Simulation summary

We ran an estimate of Ce³⁺'s light (PBEsol ΔSCF and a learned potential's force constants, scaled to measurement) on Li3SrAlO4 [P-1] and found that its estimated Ce³⁺ 5d→4f emission energy is 2.65 eV.
When SrPtO3 [Pbca] is calculated with DFT-r2SCAN, the B0 is 84 GPa.
We ran DFT-r2SCAN on SrCa12Bi4Se2Br10 [I4/mmm] and found that its formation energy from the elements is -1.9 eV/atom.
We ran DFT-r2SCAN on the triclinic Ga2Al5IrO12 (100) surface [P-1] and found that its ionization potential (IP) is 4.9 eV.
When monoclinic Nb6As2S7 [Cm] is calculated with DFT-r2SCAN, the mass density is 5.69 g/cm³, the crystal binding energy relative to isolated atoms is 5.40 eV/atom and the density of states at the Fermi energy is 0.156 per eV per atom.
We ran r²SCAN+rVV10 on triclinic Ca2Y2HfSi3O13 [P-1] and found that its modulus of rigidity (G) is 67 GPa and its Young's modulus of elasticity is 173 GPa.
Experiment gives MgAl2C2 (P-3m1) a volume of 11.49 Å³/atom (298 K, diffraction). We ran DFT-r2SCAN on MgAl2C2 [P63mc] and found that its cell volume per atom is 12 Å³ per atom.
When monoclinic VO2F [C2/c] is calculated with r²SCAN+U+rVV10, the computed band gap is 2.1 eV.
When the monoclinic Pd3AsS5 (001) surface [P2_1/c] is calculated with RPBE (remark: relaxed again to a c axis 18% longer than its try's), the RPBE-calculated hydrogen adsorption energy ΔE_H* is -0.32 eV.
We ran DFT-r2SCAN on B2 MnNi and found that its mass density is 7.57 g/cm³, its formation energy with respect to competing phases is -65 meV/atom, its crystal binding energy relative to isolated atoms is 4.23 eV/atom and its density of states at the Fermi energy is 0.51 per eV per atom.
When orthorhombic Li2MgSiS4 [Pmn2_1] is calculated with DFT-r2SCAN, the total magnetic moment per atom is 0.0 μB/atom.
We ran r²SCAN+rVV10 on zincblende CuBr and found that its modulus of rigidity (G) is 11 GPa and its Young's modulus of elasticity is 30 GPa.
When monoclinic PbTi(PO4)2 [C2/c] is calculated with DFT-r2SCAN, the formation energy from the elements is -2.5 eV/atom.
When rhombohedral Sc5Tl2B8 [R-3m] is calculated with r²SCAN+rVV10, the modulus of rigidity (G) is 104 GPa and the Young's modulus of elasticity is 250 GPa.
Experimentally, ZnS0.5Te0.5 (alloy) has a band gap of 2.36 eV. When monoclinic Zn2TeS [Cm] is calculated with DD-r²SCANH with spin-orbit coupling, the computed band gap is 2.4 eV.
We ran r²SCAN+rVV10 on Co2Se3 [Pbcn] and found that its mass density is 7.44 g/cm³, its formation energy with respect to competing phases is 44 meV/atom, its crystal binding energy relative to isolated atoms is 3.92 eV/atom and its density of states at the Fermi energy is 0.17 per eV per atom.